SevenNet-0 (machine-learned potential) predicts that HfTaO4 (P4/nmm) has a softest optical mode frequency at q = 0 (negative if unstable) of -150.9 cm⁻¹. r2SCAN meta-GGA gives Ru2CuAl6 (C2/m) (at 10 GPa) a longest Ru–X distance (X = first-shell neighbor) of 3.132 Å and a relative volume variation of -5.469 %. DFT (PBEsol) gives orthorhombic RuNb2Cr2N5 (Imm2, orthorhombic) a total magnetic moment per atom of 0.5 μ_B/atom. r2SCAN meta-GGA gives rhombohedral Hf3Si4C7 (R3m, rhombohedral) (remark: doubtful) an electron band mass of 0.65 m0. DFT (PBEsol) gives In2Ga2BSb5 (R3m) a V/N of 29 Å³/atom. r2SCAN meta-GGA gives Hf3ZrPd4Ge4 (Cm) (+1% uniaxial strain along [100]) a V/N of 18 Å³/atom. r2SCAN meta-GGA predicts that tetragonal Y2Co4Si3P (P4mm, tetragonal) (-1% axial strain in the [110] direction) has a total magnetic moment per atom of 0.1 μ_B/atom. r2SCAN meta-GGA predicts that tetragonal Ru5Au (P4/mmm, tetragonal) has a C33 of 387.2 GPa, a C44 of 146.3 GPa, a ν_H of 0.286, a polycrystalline longitudinal elastic wave velocity v_l of 5.806 km/s, an isotropic aggregate V_S of 3.177 km/s and a Debye temperature derived from elastic moduli of 435.5 K. In the lab, CsAlF4 (P-62m) shows a volume of 16.12 Å³/atom (diffraction). DFT-LDA predicts that CsAlF4 (P4/mmm) has a V/N of 14 Å³/atom. DFT (PBEsol) predicts that β-MoB (Cmcm) (+1.6% uniaxial strain along [010]) has an E_strained − E_unstrained of 3.151 meV per atom and a uniaxial stress σ (positive in tension) of 6.263 GPa. vdW-DF-cx gives orthorhombic Mg2TiSiN4 (Pmc21, orthorhombic) (remark: doubtful: it includes the strain energy of another functional's geometry) a heat of formation of -1.5 eV per atom. r2SCAN-L gives orthorhombic Zr3Ga3Al2 (Pmmm, orthorhombic) ((100) biaxial strain, ε = -0.75%) a V/N of 18 Å³/atom.